Simulation summary

Formula, Space group, System, Functional, Remark, Result, measured
Ag3AuSe2, "R32, #155", -, r2SCAN+D4, -, V/N 25.3 Å³/atom, Ag3AuSe2 (I4132): volume = 20.52 Å³/atom (diffraction)
Cs2KZrOBr5, "I4mm, #107", -, HSE, -, calculated E_gap 4.08 eV, -
CsLaSe2, "P-3m1, #164", -, GGA-PBEsol, -, formation energy -1.75 eV/atom, -
BiZnAsO, "R-3m, #166", -, r²SCAN, doubtful: it includes the strain energy of another functional's geometry, formation energy -0.59 eV/atom, -
Sc4YAlN6, "Amm2, #38", -, PET-OMat-S (machine-learned potential), -, V/N 11.7 Å³/atom, -
2H-WSe2, -, -1% uniaxial strain along [0001], r2SCAN+rVV10, -, calculated minimum direct energy gap 1.581 eV, "unstrained WSe2 (2H, P63/mmc): smallest direct gap = 1.78 eV (single crystal, 117 K, A exciton series limit, n = 2 to 5, thickness above 200 nm, exciton absorption series)"
HfTiZnIn, "P4mm, #99", +1.2% biaxial strain in the (001) plane, GGA-PBEsol, "doubtful: differences from other cells or methods may come from unequal k-meshes, smearings or other settings; without LO-TO splitting", highest Γ-point phonon frequency 223 1/cm, -
Hf4SbAs3Bi4, "I4mm, #107", -, PET-OMat-S (machine-learned potential), -, highest Gamma-point phonon wavenumber of the calculated cell 184.0 1/cm, -
ZnInAlTe4, "I-4, #82", -, GGA-PBEsol, -, V/N 31.5 Å³/atom, -
ordered Ta1.25Nb0.75Pt, "I4mm, #107", -, r²SCAN, -, theoretical density 15.84 g/cm³; mean nearest-neighbour distance 2.733 angstrom; lattice parameter along the a axis 4.741 angstrom; unit-cell edge length c 18.32 angstrom; average distance from Nb to its 14 nearest neighbors 3.041 angstrom; average distance from Ta to its 14 nearest neighbors 3.012 angstrom, -
BaPdZn2Al, Imm2, at 2 GPa, GGA-PBEsol, -, DOS near E_F (about ±0.2 eV) 0.514 states/eV per atom, -
Cs2Na2HgAs2, "R-3m, #166", -, GGA-PBEsol, -, minimum optical phonon frequency ω_min at the Γ point (imaginary modes negative) 30.21 1/cm, -